Computed values

## Y8BTe3Se3 [R-3m]
r²SCAN+rVV10 results
volume per atom: 27 Å^3/atom

## trigonal LiYb3Cd2 [P-3m1]
DFT (r2SCAN) results
volume per atom: 27 Å^3/atom

## monoclinic Ag2GeO2F2 [C2/m]
DFT (r2SCAN) results
volume per atom: 12 Å^3/atom

## tetragonal V3Fe5B2 [P4/mbm]
DFT (r2SCAN) results
volume per atom: 10 Å^3/atom

## orthorhombic AgTeO4 [Pca21]
DFT (r2SCAN) results
volume per atom: 12 Å^3/atom

## monoclinic Rb3VBr6 [P21/c]
r²SCAN+U+rVV10 results
volume per atom: 35 Å^3/atom

## orthorhombic La5Ir2Ag2 [Cmce]
DFT (r2SCAN) results
volume per atom: 28 Å^3/atom

## HoWO4Cl [C2/m]
DFT (r2SCAN) results
volume per atom: 17 Å^3/atom

## orthorhombic La3AgGa [Cmcm]
DFT (r2SCAN) results
volume per atom: 30 Å^3/atom

## Sr2BeO3 [Cmce]
DFT (r2SCAN) results
volume per atom: 13 Å^3/atom

## orthorhombic Ti3Zn2In2 [Cmmm]
DFT (r2SCAN) results
volume per atom: 17 Å^3/atom

## orthorhombic Ag3Zn5 [Cmmm]
DFT (r2SCAN) results
volume per atom: 15 Å^3/atom

## CuPO3F·2H2O [P21/c]
r²SCAN+U+rVV10 results
volume per atom: 10 Å^3/atom
measured: volume = 10.51 Å³/atom (293 K, diffraction)

## tetragonal ScPd4In3 [I4/mmm]
DFT (r2SCAN) results
volume per atom: 17 Å^3/atom

## rhombohedral Mo2GaC [R3m]
DFT (r2SCAN) results
volume per atom: 13 Å^3/atom

## NaCuZr2F11 [P-1]
DFT (r2SCAN) results
volume per atom: 14 Å^3/atom